DFT results

Compound, Symmetry, System, Theory, Volume [Å³/atom], expt.
zinc-blende CdTe, F-43m, at 2 GPa, PBE, 34.2, CdTe (F-43m) at ambient pressure: volume = 34.01 Å³/atom (diffraction)
beta-silicon carbide, -, under biaxial strain of -1.2% in the (001) plane, revTPSS, 10.2, unstrained SiC (F-43m): volume = 10.35 Å³/atom (diffraction)
α-germanium telluride, -, under 4.5 GPa pressure, PBEsol, 24.2, GeTe (Fm-3m) at ambient pressure: volume = 26.81 Å³/atom (diffraction)
Cu3Ni, Pmmm, -, RPBE, 12.1, -
ScInAl2N4, P4mm, -, PBEsol, 10.3, -
silver, Fm-3m, under biaxial strain of -2% in the (001) plane, r2SCAN, 17.1, unstrained Ag (Fm-3m): volume = 16.87 Å³/atom (diffraction)
delta-SnAu, P63/mmc, under biaxial strain of +1% in the (11-20) plane, r2SCAN, 23.1, unstrained SnAu (P63/mmc): volume = 22.35 Å³/atom (diffraction)
wurtzite GaN, P63mc, -3% biaxial strain in the (0001) plane, GFN1-xTB (tight binding), 12.4, unstrained GaN (P63mc): volume = 11.52 Å³/atom (diffraction)
yttrium platinum antimonide, F-43m, under 2 GPa pressure, PBEsol, 22.8, YPtSb (F-43m) at ambient pressure: volume = 23.05 Å³/atom (diffraction)
YC6, Pm-3m, -, PET-OMat-S (machine-learned potential), 9.4, -
gamma titanium aluminide, -, under 6 GPa pressure, LDA, 14.6, -
rocksalt lithium chloride, -, -, PBE, 17.0, volume = 17.00 Å³/atom (diffraction)
HAlO2, Pmn21, -1.5% biaxial strain in the (001) plane, PBE+D3(BJ), 7.0, unstrained HAlO2 (Pmn21): volume = 7.05 Å³/atom (diffraction)
Al3InP4, P-43m, -, PBE, 22.2, -
Ir2TaTi, P4/mmm, -, PET-OMat-S (machine-learned potential), 15.6, -
rocksalt strontium oxide, Fm-3m, -, PBEsol+D3, 16.6, volume = 17.18 Å³/atom (diffraction)
MoSi2-type Pd2Hf, -, -, LDA, 15.9, -
beta-cristobalite silica, I-42d, under 8 GPa pressure, LDA, 11.1, SiO2 (P3221) at ambient pressure: volume = 12.55 Å³/atom (diffraction)
zincblende indium phosphide, F-43m, -1.5% axial strain in the [111] direction, GFN1-xTB (tight binding), 26.5, unstrained InP (F-43m): volume = 25.03 Å³/atom (diffraction)
CsCl-type TlY, Pm-3m, -, LDA, 25.2, volume = 26.39 Å³/atom (diffraction)
WC-type tantalum nitride, -, under 6 GPa pressure, PBE, 10.8, TaN (P-6m2) at ambient pressure: volume = 10.78 Å³/atom (diffraction)
rocksalt lead telluride, -, -, LDA, 32.9, volume = 33.90 Å³/atom (diffraction)
K2BrF, P4/mmm, -, LDA, 26.6, -
CuTlSe2, I-42d, -, LDA, 24.2, volume = 24.81 Å³/atom (diffraction)
rocksalt yttrium arsenide, -, under biaxial strain of -4.5% in the (001) plane, PBEsol, 21.9, unstrained YAs (Fm-3m): volume = 24.21 Å³/atom (diffraction)
AlLa2Cu3O6, C2/m, -, SevenNet-l3i5 (machine-learned potential), 15.2, -
CuAgI2, I4/mcm, -, PBEsol, 25.0, -
LiIrAl2, Fm-3m, -, PBEsol, 13.5, volume = 13.54 Å³/atom (diffraction)
calcite (calcium carbonate), -, under 20 GPa pressure, r2SCAN, 10.3, CaCO3 (R-3c) at ambient pressure: volume = 12.27 Å³/atom (diffraction)
β-beryllium oxide, -, -, Tersoff (force field), 7.9, volume = 6.97 Å³/atom (diffraction)
Ga2SbN, P-4m2, -, PBEsol, 18.8, -
W, Im-3m, -, GFN1-xTB (tight binding), 17.1, "volume = 15.85 Å³/atom (298 K, diffraction)"